- molybdenum sulfide selenide (MoSeS) in P-6m2, no. 187: r2SCAN+D4 volume 19 A^3/atom
- Cd4SeS3 in Pmn21, no. 31: HSE06 volume 26 A^3/atom
- Bi2Sb2C3H6Te5Cl2 in P-1, no. 2: rev-vdW-DF2 volume 22 A^3/atom
- Au3Sc2Sb3 in Imm2, no. 44: HSEsol volume 24 A^3/atom
- gamma′-V2O5 in Pnma: r2SCAN+U volume 14 A^3/atom [measured: V2O5 (Pmmn): volume = 12.91 Å³/atom (diffraction)]
- LuScIr2 in Fm-3m: r2SCAN volume 18 A^3/atom
- KSbO5H4 in P4/m, no. 83: r2SCAN volume 11 A^3/atom
- germanium disulfide (GeS2) in P42/nmc, no. 137: r2SCAN+D4 volume 22 A^3/atom [measured: GeS2 (I-42d): volume = 22.88 Å³/atom (diffraction)]
- KBa2Sb2O7 in I4/mmm: r2SCAN volume 15 A^3/atom
- Tl2WO6Te in P213, no. 198: r2SCAN volume 17 A^3/atom
- GaBF4 in I-42m, no. 121: r2SCAN volume 15 A^3/atom
- MnRh2O4 in Pnma: r2SCAN+U volume 10 A^3/atom
- nickel tellurite (NiTeO3) in R-3, no. 148: r2SCAN+U volume 15 A^3/atom
- ScHf3Be4Ge4 in P-3m1: PBEsol volume 15 A^3/atom
- Nb4Zr2Hf2AgBa4Rb3O24 in Cmm2, no. 35: r2SCAN volume 14 A^3/atom
- Ge2SeCl2 in R3m, no. 160: r2SCAN+D4 volume 27 A^3/atom